[HSE06] Zr3Ni4Bi2Sb2 (space group Fmm2), neutral Zr vacancy (site 1 of 2), 33-atom cell: calculated E_gap (HOMO-LUMO) = 0.000 eV
[PBEsol] Cu2 Li1 Si1 (space group #225), Cd incorporated on the Cu sublattice, 1 in 16 (remark: doubtful): substitution energy = 1.16 eV
[r²SCAN] Pd3CuZn (space group Cmcm), neutral Pd vacancy (site 2 of 3), 30-atom cell: DOS within ~0.4 eV of EF = 0.457 states/eV per atom
[r²SCAN] Co2 Pt1 Si2, (100) film, about 13 Å thick (on the ordered crystal's own axes), with Ru for the outermost Co: DOS within ~0.2 eV of EF = 0.607 states/eV per atom
[PBEsol] ordered Ge0.25Si0.75 (space group #115), P incorporated on the Ge sublattice (site 1 of 2), 1 in 12 (remark: doubtful): substitution energy = 0.14 eV
[MACE-MPA-0 (machine-learned potential)] ScTiIrNi (space group F-43m): heat of formation = -0.68 eV per atom
[LDA] (010) Mg2 Te3 Zn1 surface (space group #9), 20.1 Å film (remark: doubtful: it includes the strain energy of another functional's geometry): surface energy σ = 0.45 J/m²
[PBEsol] Heusler DyPd2In: cell volume per atom = 18.8 Å3/atom [lab value: volume 18.97 Å³/atom (diffraction)]